First-principles data

## marcasite-type iron diselenide
PBEsol results
volume: 15.9 Å³/atom
lab value: volume 16.61 Å³/atom (diffraction)

## LaScO$_3$ (lanthanum scandate) (space group P-6m2, #187), at 6 GPa
MS2 results
volume: 17.7 Å³/atom
lab value: LaScO3 (Pnma) at ambient pressure: volume 13.31 Å³/atom (diffraction)